Benchmark for Cs3YF6 (I4/mmm)

Volume
- calculated, r²SCAN+rVV10: 24.38 Å³/atom
- calculated, rev-vdW-DF2: 25.22 Å³/atom
- calculated, HSE06: 26.53 Å³/atom
- calculated, AFQMC on the volume (with the RPA's size correction): 24.63 Å³/atom
- calculated, r2SCAN: 25.3 Å³/atom
- calculated, r²SCAN0: 25.18 Å³/atom
- measured: 23.21 Å³/atom (diffraction)